PBE0 run on La2Se2HF in P-6m2 finished: theoretical largest energy gap near the Fermi level = 3.320 eV, theoretical ε(lowest unoccupied) − ε(highest occupied) = 3.320 eV
PBEsol run on MgPb2S3 in Immm, (001) surface, 12.2 Å film finished: E_surf = 0.4 J/m^2
PBEsol run on Pt in Fm-3m, Nb substituting for Pt, 6.25% Nb finished: electronic DOS in a window of about ±0.4 eV centered on the Fermi energy = 1.166 states/eV per atom
HSE06 run on yttrium scandium arsenide Y2ScAs2 in P4/mbm, substitutional Sb on the As site (SbAs), substituted fraction x = 1/12 (remark: doubtful: it includes the strain energy of another functional's geometry) finished: ΔE_sub = 0.9 eV
PBEsol run on manganese orthogermanate (Mn2GeO4), film, in (010) orientation,, t ≈ 14 Å, outermost Mn atoms replaced with Mg finished: work function φ = 3.7 eV
r²SCAN+D3(BJ) run on corundum-type titanium(III) oxide(11-20) in R-3c, thickness t = 7.6 Å finished: theoretical electronic band gap = 0.2 eV; vs measured: bulk Ti2O3 (corundum, R-3c): band gap = 0.1 eV (earlier experiment)
MS0 run on lithium lanthanum iron oxide LiLa2FeO6 in R-3, substitutional P on the Fe site (PFe), substituted fraction x = 1/4 (remark: not the ground state) finished: cell spin magnetic moment = 9.001 μ_B, maximum local spin moment = 2.368 μ_B
MS1 run on tantalum vanadium oxide TaVO5 in P4/n, (100) slab, thickness t = 6.8 Å finished: CBM depth below vacuum = 5.0 eV
optB86b-vdW run on Zr-Au-Al compound ZrAuAl2 in P4/mmm finished: electronic DOS in a window of about ±0.4 eV centered on the Fermi energy = 0.406 states/eV per atom
r²SCAN+SOC run on Ru6RhAl7 in P4/mmm, Ni substituting for Ru (site 3 of 3), 16.7% Ni finished: electronic DOS in a window of about ±0.4 eV centered on the Fermi energy = 0.575 states/eV per atom
optPBE-vdW run on beryllium cadmium tin arsenide BeCdSn2As4 in I-4, (100) slab, thickness t = 14.5 Å finished: CBM depth below vacuum = 4.1 eV
r²SCAN run on platinum zinc aluminum silicide Pt2Zn4AlSi in P-6m2, (11-20) slab, thickness t = 8.4 Å finished: electronic DOS in a window of about ±0.2 eV centered on the Fermi energy = 0.213 states/eV per atom